Computed values

Calculations on Ca5Ga2As6 in Pbam with r²SCAN yield a volume of 24 Å3/atom. Experimentally, Ca5Ga2As6 (Pbam) has a volume of 23.90 Å³/atom (diffraction). Calculations on Ta2PtSe7 in C2/m with r2SCAN+D4 yield a volume of 23 Å3/atom. With r2SCAN+rVV10, we obtain for Cd2NiTeO6 in P21/c a volume of 11 Å3/atom. Calculations on ordered In0.5Al0.5N in Pna21 with r2SCAN+rVV10 yield a volume of 13 Å3/atom.